DFT results

Experimentally, MgTe (wurtzite, P63mc) has a formation enthalpy of -209.3 kJ/mol (298 K). PBEsol gives zinc blende magnesium telluride a formation enthalpy of -0.8 eV atom⁻¹. PET-OMAD-S (machine-learned potential) gives CdGaSbSe in R3m a B0 of 49 GPa. PBEsol gives SrMg₂N₂ (strontium magnesium nitride) in P-3m1 ([1-100] axis strained uniaxially by +1.5%) a volume of 14 Å³ per atom. HSE06 predicts that intermetallic Ni₄Au in R-3m (at p = 8 GPa) (remark: doubtful: the cell isn't fully relaxed) has a net magnetic moment μ of 0.7 μB/atom. As measured, unstrained Mg3N2 (anti-bixbyite, Ia-3) has a band gap of 2.8 eV. r2SCAN gives magnesium nitride in P6₃/mmc (biaxial ε∥ = +2%, (0001) plane) a calculated minimum vertical band gap of 1.860 eV. PET-OMat-S+D3(BJ) (machine-learned potential) gives Ba₂Ca₂IBr₇ in Cm a frequency of the lowest Γ-point optical mode (negative values denote imaginary frequencies) of 11.44 cm^-1. r2SCAN gives intermetallic WV in Fd-3m a theoretical density of 13.38 g/cc, a mean nearest-neighbour distance of 2.665 angstrom, a unit-cell edge length a of 6.155 angstrom and an average distance from the V site to its 8 nearest neighbors of 2.665 angstrom. r2SCAN predicts that Lu₄PAsBiSb in P2/m has an average DOS within approximately ±0.2 eV of the Fermi level of 0.134 states/eV per atom. SevenNet-l3i5 (machine-learned potential) predicts that Nowotny–Juza lithium zinc arsenide ([110] axis strained uniaxially by -1%) has an energy difference ΔE with respect to the unstrained lattice of 0.445 meV atom⁻¹ and a uniaxial stress σ (positive in tension) of -0.803 GPa. PBEsol predicts that L12 ZnPt3 in Pm-3m (on the lattice of MnPt3) has a frequency of the lowest Γ-point optical mode (negative values denote imaginary frequencies) of 112.2 cm^-1. LDA predicts that HgInPTe in R3m has a calculated band gap of 0.0 eV. Experimentally, LuVO4 (I41/amd) has a volume of 12.80 Å³/atom (298 K, diffraction). r2SCAN+D3(BJ)-ATM gives scheelite lutetium orthovanadate a volume of 11 Å³ per atom. HSE06 predicts that Ti₄S₃Se₃Te₂ in P3m1 (remark: doubtful: it includes the strain energy of another functional's geometry) has a formation enthalpy of -1.2 eV atom⁻¹. GAM predicts that Rb₂AuF (rubidium gold fluoride) in R-3m has a volume of 33 Å³ per atom. r2SCAN gives AuAsO₂ in P2₁/m (remark: doubtful: it relaxed to a cell whose proportions differ from the given one's by over 8%) a B0 of 26 GPa. r2SCAN+rVV10 gives CdSn₂I₆ (cadmium tin iodide) in C2/m ([100] axis strained uniaxially by +1%) a calculated minimum vertical band gap of 2.192 eV. PBEsol predicts that ordered Al₀.₅Sc₀.₅N in C2/m (biaxial ε∥ = +3%, (100) plane) (remark: without LO-TO splitting) has a highest phonon wavenumber at q = 0 (without LO–TO splitting) of 716 cm^-1. r2SCAN predicts that HfTa₂WO₁₀ (hafnium tantalum tungsten oxide) in P4mm (remark: without LO-TO splitting) has a highest phonon wavenumber at q = 0 (without LO–TO splitting) of 1032 cm^-1. r2SCAN gives intermetallic Zr₅Mo in Cmmm a theoretical density of 6.969 g/cc, a mean nearest-neighbour distance of 2.905 angstrom, a unit-cell edge length a of 5.008 angstrom, a lattice constant b of 15.49 angstrom, a c of 3.390 angstrom and an average distance from the Zr site to its 14 nearest neighbors of 3.292 angstrom. HSE06 predicts that CdHg₂ZnS₄ (cadmium mercury zinc sulfide) in Cm has a calculated minimum vertical band gap of 1.328 eV. PBEsol predicts that Cs₂Na₂SeIBr in I4mm has a B0 of 8 GPa. vdW-DF-cx predicts that intermetallic ScGaAl in P4/nmm has a calculated band gap of 0.0 eV. PET-OMAD-S (machine-learned potential) gives ordered In₀.₅Al₀.₅Sb in R3m (biaxial ε∥ = -1.5%, (0001) plane) a volume of 31 Å³ per atom. Measurements on BaSe3 (BaS3 type, P-421m) find a density of 5.52 g/cm³ (X-ray powder diffraction). r2SCAN predicts that barium triselenide in Aea2 has a theoretical density of 4.756 g/cc, a mean nearest-neighbour distance of 2.597 angstrom, a unit-cell edge length a of 7.361 angstrom, a lattice constant b of 8.918 angstrom, a c of 7.962 angstrom and an average nearest-neighbor distance for selenium atoms of 2.371 angstrom. PBEsol gives Ba2AgAs in Fm-3m a volume of 31 Å³ per atom. PBEsol+D3(BJ) gives K₃AuSe₂ (potassium gold selenide) in R-3c a formation enthalpy of -0.9 eV atom⁻¹. r2SCAN+D3(BJ) gives W₄Se₃STe₄ in Cm a formation enthalpy of -0.4 eV atom⁻¹. PBEsol gives ordered Mg₀.₅Zn₀.₅Te in Pmc2₁ (biaxial ε∥ = +2.4%, (100) plane) an energy difference ΔE with respect to the unstrained lattice of 8.126 meV atom⁻¹ and an avg. in-plane stress (+ = tension) of 1.768 GPa. r2SCAN predicts that intermetallic FePd₂Rh in I-4m2 (at p = 4 GPa) has a frequency of the lowest Γ-point optical mode (negative values denote imaginary frequencies) of 137.8 cm^-1. r2SCAN predicts that intermetallic RhPt₂Zn in Cmmm (biaxial ε∥ = -1.5%, (001) plane) has a unit-cell edge length a of 5.433 angstrom, a lattice constant b of 7.481 angstrom, a c of 2.778 angstrom, a theoretical density of 16.43 g/cc, a mean nearest-neighbour distance of 2.697 angstrom and a minimum first-shell distance around Zn of 2.697 angstrom. r2SCAN gives K₂NaGaI₄ (potassium sodium gallium iodide) in P2/m a frequency of the lowest Γ-point optical mode (negative values denote imaginary frequencies) of 31.24 cm^-1, a ⟨ε∞⟩ of 3.520 and a static refractive index n(0) averaged over directions of 1.876. r2SCAN gives ordered Hf₀.₅Zr₀.₅V₅ in C2/m (biaxial ε∥ = +0.8%, (001) plane) a calculated band gap of 0.0 eV.